DFT results

beta-CdIn2Se4 (I-4) by DFT-PBEsol -> density 5.533 g/cm³, mean distance to the nearest neighbour 2.610 Å, lattice constant a 5.848 Å, lattice constant c 11.55 Å, mean distance from In to its 4 nearest neighbours 2.606 Å; vs observed: density = 5.54 g/cm³ (β), a = 5.81, c = 11.62 Å (β)
Cs2NaBiCl6 (Fm-3m) by DFT-r2SCAN -> density 3.681 g/cm³, mean distance to the nearest neighbour 2.933 Å, lattice constant a 10.86 Å, mean distance from the Na site to its 6 nearest neighbours 2.730 Å; vs observed: a = 10.843 Å (298 K, diffraction)
Ti2GaC MAX phase (P63/mmc) by DFT-PBEsol -> density 5.524 g/cm³, mean distance to the nearest neighbour 2.271 Å, lattice constant a 3.045 Å, lattice constant c 13.29 Å, mean distance from the Ga site to its 12 nearest neighbours 2.925 Å; vs observed: a = 3.07, c = 13.52 Å (MAX phase)
VMoC (P3m1) by DFT-PBEsol -> density 7.700 g/cm³, mean distance to the nearest neighbour 2.038 Å, lattice constant a 2.954 Å, lattice constant c 4.534 Å, mean distance from the V site to its 3 nearest neighbours 2.009 Å
B8PN7 (P3m1) by DFT-PBEsol -> density 3.401 g/cm³, mean distance to the nearest neighbour 1.598 Å, lattice constant a 5.275 Å, lattice constant c 4.365 Å, mean distance from N to its 4 nearest neighbours 1.601 Å, mean distance from P to its 4 nearest neighbours 1.797 Å
tetragonal LaVO4 (I41/amd) by DFT-PBEsol -> density 4.705 g/cm³, mean distance to the nearest neighbour 1.837 Å, lattice constant a 7.429 Å, lattice constant c 6.493 Å, mean distance from La to its 8 nearest neighbours 2.489 Å; vs observed: a = 7.458, c = 6.542 Å (X-ray diffraction)
AlCu (P4/nmm) by DFT-PBEsol -> density 5.643 g/cm³, mean distance to the nearest neighbour 2.509 Å, lattice constant a 3.206 Å, lattice constant c 5.184 Å, mean distance from the Al site to its 14 nearest neighbours 2.793 Å; vs observed: AlCu (η, C2/m): density = 5.31 g/cm³
InAl2As3 (Imm2) by DFT-PBEsol -> density 4.444 g/cm³, mean distance to the nearest neighbour 2.482 Å, lattice constant a 4.108 Å, lattice constant b 12.32 Å, lattice constant c 5.812 Å, mean distance from the In site to its 4 nearest neighbours 2.623 Å
GaScIn2N4 (R3m) by DFT-PBEsol -> density 7.267 g/cm³, mean distance to the nearest neighbour 2.236 Å, lattice constant a 3.198 Å, lattice constant c 30.99 Å, mean distance from the Ga site to its 6 nearest neighbours 2.183 Å
ceria (CeO2) (Fm-3m), (001)-plane biaxial strain: +0.75% by DFT-r2SCAN -> density 7.045 g/cm³, mean distance to the nearest neighbour 2.362 Å, shortest distance from Ce to its first shell of neighbours 2.362 Å, longest distance from Ce to its first shell of neighbours 2.362 Å, strain normal to the (001) plane -0.430 %; vs observed: unstrained CeO2 (Fm-3m): density = 7132 kg/m³, or 7.132 g/cm³ (296 K)
ScAlN2 (R3m) by DFT-PBEsol -> density 3.359 g/cm³, mean distance to the nearest neighbour 1.948 Å, lattice constant a 3.250 Å, lattice constant c 16.20 Å, mean distance from the Al site to its 4 nearest neighbours 1.950 Å
zinc-blende GaP (F-43m), (001)-plane biaxial strain: +0.8% by DFT-PBEsol -> density 4.129 g/cm³, mean distance to the nearest neighbour 2.361 Å, shortest distance from Ga to its first shell of neighbours 2.361 Å, longest distance from Ga to its first shell of neighbours 2.361 Å, strain normal to the (001) plane -0.721 %; vs observed: unstrained GaP (zincblende, F-43m): density = 4.13 g/cm³ (300 K)